Calculated properties

Crystal, Space group, System, Theory, Remark, Result, expt.
C8H20AsLiO4, C2/c, at 3 GPa, r²SCAN+rVV10, -, calculated Eg 0.46 eV, -
SnCd4Se4Te, R3m, -, GGA-PBEsol, -, volume per atom 23.9 Å³/atom, -
NiPd2CuSn4, C2/m, -, r²SCAN, -, volume per atom 18.9 Å³/atom, -
Y3O, R-3c, -, sX-LDA, -, density of states within about 0.2 eV of the Fermi energy 0.941 states/eV per atom, -
ScCrO4, I41/amd, spins alternating (001) planes, HSE, -, magnetic moment per atom 0.00 μB per atom, -
BaSrHfS4, Cmcm, -, AK13, doubtful, hole effective mass (harmonic mean over directions) 1.173 m_0, -
NbRu5CuAl5, I-4m2, -, SevenNet-l3i5 (machine-learned potential), -, ΔEf -0.63 eV atom⁻¹, -
VPd2, Immm, +1% biaxial strain in the (010) plane, r²SCAN, -, density of states within about 0.2 eV of the Fermi energy 0.822 states/eV per atom; mean carrier speed at the Fermi energy 4.011 10⁵ m/s; total energy per atom referenced to zero strain 1.373 meV/atom; average of the two in-plane principal stresses (tension taken as positive) 1.491 GPa, -
FeIr3, Pm-3m, +0.75% uniaxial strain along [110], PBEsol+DMFT, -, long-time d-shell moment in the paramagnet (maximum over sites) 0.845 μB; largest instantaneous d-shell moment m_inst 2.053 μB; quasiparticle mass enhancement factor m*/mb 1.427, -
Sc2In2GaN5, R-3m, -, GGA-PBEsol, -, volume per atom 11.3 Å³/atom, -
BaSiSb2O8, C2/m, -, GGA-PBEsol, doubtful, hole effective mass (harmonic mean over directions) 2.069 m_0, -
Zn3HgSSe3, Pm, -, PET-OMAD-S (machine-learned potential), -, volume per atom 23.0 Å³/atom, -
Mn2SiGe, P21, -1.6% biaxial strain in the (001) plane, GGA-PBEsol, -, a 4.482 angstrom; unit cell dimension b 4.481 angstrom; c 4.606 angstrom; density 7.561 g/cc; average distance from each atom to its closest neighbor 2.291 angstrom; distance from germanium to the closest atom in its first coordination shell 2.315 angstrom, -
HfFeRhIn, F-43m, on the lattice of HfFeRhAl, LDA (VWN), -, density of states within about 0.2 eV of the Fermi energy 0.180 states/eV per atom; mean carrier speed at the Fermi energy 3.194 10⁵ m/s; largest atomic spin magnetic moment 0.000 μB, -
Ti2Ag3, I4/mmm, -, HSEsol, -, calculated Eg 0.00 eV, -
BaMgAg, P4/nmm, -, HSE, -, density of states within about 0.2 eV of the Fermi energy 0.621 states/eV per atom, -
Li3PSe4, Pmn21, -, GGA-PBEsol, -, hole effective mass (harmonic mean over directions) 1.156 m_0; GH 9.06 GPa; E_VRH 24.47 GPa; Poisson's ratio (Voigt–Reuss–Hill average) 0.350; polycrystalline longitudinal elastic wave velocity vl 3.411 km/s, -
TaTiAl10, R-3, -0.5% biaxial strain in the (11-20) plane, GGA-PBEsol, -, volume per atom 15.9 Å³/atom, -
KLiMoO4, I-4, -, HSE, -, calculated Eg 6.25 eV, -
HfTi2Al2N5, R-3m, -, PET-OMat-S (machine-learned potential), -, second-order elastic constant C44 148.5 GPa; Poisson's ratio (Voigt–Reuss–Hill average) 0.241; polycrystalline longitudinal elastic wave velocity vl 8.046 km/s; shear sound speed (polycrystalline) 4.699 km/s; Debye temperature from elastic constants 728.6 K, -
CoPtNi4, C2/m, -, MACE-MPA-0 (machine-learned potential), without LO-TO splitting, top zone-centre optical mode 244 cm-1, -
CaZnOTe, P63mc, on the lattice of SrZnOTe, r²SCAN, -, calculated Eg 2.10 eV, -
CrSn2, P6222, -1.5% biaxial strain in the (0001) plane, r²SCAN, -, density of states within about 0.2 eV of the Fermi energy 0.579 states/eV per atom; spin polarisation near the Fermi level -8.86 %; largest atomic spin magnetic moment 3.901 μB, -
hcp Sc, -, -, MACE-MPA-0 (machine-learned potential), -, GH 28.41 GPa; E_VRH 68.72 GPa; Poisson's ratio (Voigt–Reuss–Hill average) 0.210; polycrystalline longitudinal elastic wave velocity vl 5.019 km/s; shear sound speed (polycrystalline) 3.042 km/s; Debye temperature from elastic constants 345.5 K, "shear modulus 28.8 GPa (hcp, polycrystal), Young's modulus 75.2 GPa (α, hcp, 300 K), Poisson's ratio 0.279 (polycrystal, 295 K), longitudinal speed of sound 5.57 km/s (polycrystal, transducer transit time), transverse speed of sound 3.07 km/s (polycrystal, transducer transit time), Debye temperature 359 K (hex, low-temperature value)"
Ni2GeSi, Pmc21, +1.6% uniaxial strain along [100], GGA-PBEsol, "doubtful: the k-mesh, or the interpolation on it, may be too coarse", density of states within about 0.2 eV of the Fermi energy 0.264 states/eV per atom, -
BiSe2, C2/m, -, r²SCAN+D3(BJ), doubtful, electron effective mass m* 0.23 m_0, -
BaLaAl2O6, P4/mmm, -, GGA-PBEsol, -, density of states within about 0.2 eV of the Fermi energy 0.743 states/eV per atom, -
AgRhGeS4, Imma, -, MACE-MPA-0 (machine-learned potential), without LO-TO splitting, top zone-centre optical mode 359 cm-1, -
CrB-type ScSi, Cmcm, -, HSE12s, -, calculated Eg 0.00 eV, "band gap 0 eV (metallic, no gap)"
1T-PdSe2, -, -, RPA@r²SCAN, doubtful: it includes the strain energy of another functional's geometry, ΔEf -0.28 eV atom⁻¹, -
Ca2LiGe3Al4, P-4m2, -, MACE-MPA-0 (machine-learned potential), -, ΔEf -0.27 eV atom⁻¹, -
rhombohedral LaFeO3, R-3c, -, HSE, -, largest atomic spin magnetic moment 4.060 μB, "LaFeO3 (Pnma): ordered moment 4 μB (for Fe, 290 K, neutron powder diffraction)"